Heusler Rh2MnPb: calculated and measured properties

Net moment. Calculations give 1.26 μB/atom with r2SCAN, 1.258 μB/atom with r2SCAN+rVV10 and 1.205 μB/atom with PBE. Experiment gives 1.03 μB (saturation moment per atom, L2_1).

Volume. Calculations give 16.38 Å³/atom with PBE, 16.06 Å³/atom with r2SCAN and 15.86 Å³/atom with r2SCAN+rVV10. Experiment gives 15.87 Å³/atom (diffraction) and 15.41 Å³/atom (diffraction).